Computed values

- GeIn2S2Te2 (I-4m2): SevenNet-0 (machine-learned potential) cell volume per atom 27.2 Å³ per atom
- monoclinic ordered Mg0.5Zn0.5Al2O4 (Cm, No. 8), (001) biaxial strain, ε = +0.75%: SevenNet-l3i5 (machine-learned potential) cell volume per atom 10.1 Å³ per atom
- Ga2AlSbAs2 (Cm), -1% biaxial strain in the (001) plane: DFT (PBEsol) cell volume per atom 24.5 Å³ per atom
- Ta3Sn (Pm-3n): DFT (r2SCAN) cell volume per atom 18.5 Å³ per atom [experiment: volume = 18.36 Å³/atom (diffraction)]